SevenNet-0 (machine-learned potential) predicts that L12 ScPt3 has an isotropic aggregate VP of 3.768 km s⁻¹, a S-wave velocity of the polycrystalline material of 1.608 km s⁻¹ and a θD from elastic constants of 214.3 K.

DFT-PBEsol predicts that YGe2NbO8 (I-4, #82) (under uniaxial strain of +2% in the [100] direction, other dimensions fixed) (remark: doubtful: the k-points may have missed a band edge, or a crossing of bands) has an effective mass of electrons of 1.65 m_0.

DFT-r2SCAN predicts that tetragonal perovskite SrTaNO2 (biaxial ε∥ = +4.5%, (100) plane) has a direction-averaged hole mass mh (harmonic mean) of 0.538 m_0, an energy difference ΔE with respect to the unstrained lattice of 64.84 meV/atom and a mean in-plane stress σ∥ (positive = tensile) of 16.49 GPa.

PET-MAD-S 1.6 (machine-learned potential) gives RbLiPb2Cl6 (P4/mmm, #123) a formation enthalpy of -1.49 eV/atom.

PBE+U predicts that LuRe2FeO8 (P2/c, #13) has a net spin moment of 0.00 Bohr magnetons per atom.

PET-OMat-S (machine-learned potential) predicts that HfZrNi6 (P-6m2) (+1% uniaxial strain along [11-20]) has an energy difference ΔE with respect to the unstrained lattice of 0.819 meV/atom and an axial stress under uniaxial loading (tensile positive) of 1.962 GPa.

DFT-PBE predicts that AgAl (R-3m, #166) has an average volume per atom of 17.0 A^3/atom.

DFT-PBEsol gives ordered Ge0.375Si0.625 (Cmm2, #35) (+1.6% [010] uniaxial strain) a lowest ω_opt(Γ) (< 0 if imaginary) of 85.51 cm⁻¹.

PET-OMAD-S (machine-learned potential) predicts that LaCd4 (I4/mmm, #139) has a C11 of 48.70 GPa, a C12 of 67.12 GPa, a C13 of 49.03 GPa, a C33 of 88.65 GPa and a C44 of 27.18 GPa.

HSE03 gives TiO2 (Pnma, #62) a calculated lowest direct bandgap of 4.563 eV. Measurements on TiO2 (anatase, I41/amd) find a smallest direct gap of 3.98 eV (experiment quoted from earlier work).

DFT-PBEsol gives Be3MgS2Se2 (R3m, #160) a calculated density of 3.247 g/cm^3, a ⟨dNN⟩ of 2.175 Å, a cell length a of 3.634 Å, a c lattice constant of 36.67 Å and a mean bond length between the Mg site and its 4 nearest neighbours of 2.471 Å.

DFT-r2SCAN predicts that Al2CO (Ima2) (remark: doubtful: the gap is so narrow that the bands may be inverted) has a direction-averaged hole mass mh (harmonic mean) of 0.403 m_0.

DFT-PBE gives HfTaC2 (R3m) a DOS within ~0.2 eV of EF of 0.351 states/eV per atom and a mean magnitude of the group velocity on the Fermi surface of 5.086 10⁵ m/s.

DFT-PBE predicts that Li2TaNbO6 (P4/mmm, #123) has a direction-averaged hole mass mh (harmonic mean) of 1.765 m_0.

WC gives MgZn3S2Se2 (P3m1, #156) (under 4 GPa pressure) a direction-averaged hole mass mh (harmonic mean) of 0.341 m_0.

SCAN predicts that Sn2Pb3Si3 (R3m, #160) (remark: doubtful: it includes the strain energy of another functional's geometry) has a formation enthalpy of 0.31 eV/atom.

DFT-PBEsol gives InAuO (P4/mmm, #123) an average volume per atom of 17.1 A^3/atom.

DFT-PBEsol gives LaPd2Sb2 (P4/nmm, #129) (biaxial ε∥ = +0.5%, (100) plane) a DOS within ~0.2 eV of EF of 0.373 states/eV per atom, an energy difference ΔE with respect to the unstrained lattice of 0.341 meV/atom and a mean in-plane stress σ∥ (positive = tensile) of 0.479 GPa.

PW91 gives SnSi2CGe2 (Imm2) a DOS within ~0.2 eV of EF of 0.018 states/eV per atom.

DFT-PBEsol gives TaAl (P4/mmm, #123) (-1% [001] uniaxial strain) a DOS within ~0.2 eV of EF of 0.379 states/eV per atom, an energy difference ΔE with respect to the unstrained lattice of 1.012 meV/atom and an axial stress under uniaxial loading (tensile positive) of -1.755 GPa.

DFT-r2SCAN predicts that PtPdSi2 (Pmn21, #31) has a longest Pd–neighbour distance in the first coordination sphere of 2.926 Å.

DFT-PBEsol predicts that rock-salt SnAs (Fm-3m, #225) has a C44 of 23.15 GPa.

PET-MAD-S 1.6 (machine-learned potential) gives PbHgTe2 (P3m1) a C11 of 41.51 GPa, a C12 of 22.46 GPa, a C13 of 19.85 GPa, a C33 of 42.75 GPa and a C44 of -7.64 GPa.

MACE-MPA-0 (machine-learned potential) gives HgB2ZrO6 (R-3, #148) a formation enthalpy of -2.42 eV/atom.

PW91 predicts that BaSrIrO4 (I4mm, #107) ([110]–[001] shear strain: +3%) has a calculated electronic band gap of 0.00 eV.

PBEsol+D3 predicts that a free-standing 2D crystal of BiSbTe3 has an in-plane ⟨Y2D⟩ of 61.17 N/m.

DFT-PBEsol gives Fe3Ni2 (C2/m) (-1.2% biaxial strain in the (100) plane) (remark: doubtful) a spin polarization near the Fermi level of -38.40 %.

DFT-PBEsol gives Cu an average volume per atom of 11.4 A^3/atom. Experiment gives Cu (Fm-3m) a volume of 11.50 Å³/atom (diffraction).

MACE-MPA-0 (machine-learned potential) predicts that γ′-Ni3Al (+0.8% [001] uniaxial strain) has an average volume per atom of 11.3 A^3/atom.

MACE-MPA-0 (machine-learned potential) gives MnMgSe2 (R3m, #160) (remark: not the ground state) a C44 of 12.40 GPa, a polycrystalline Poisson's ratio ν (Hill average) of 0.353, an isotropic aggregate VP of 4.194 km s⁻¹, a S-wave velocity of the polycrystalline material of 2.001 km s⁻¹ and a θD from elastic constants of 224.0 K.

DFT-PBEsol gives ordered Ta1.5Nb0.5O5 (Amm2, #38) (under 3 GPa pressure) a longest Nb–neighbour distance in the first coordination sphere of 1.979 Å and a ΔV/V of -3.716 %.

DFT-r2SCAN predicts that Ga3PAs2 (Cc, #9) (biaxial ε∥ = +1.5%, (010) plane) has a longest P–neighbour distance in the first coordination sphere of 2.407 Å and a strain perpendicular to the (010) plane of -0.709 %.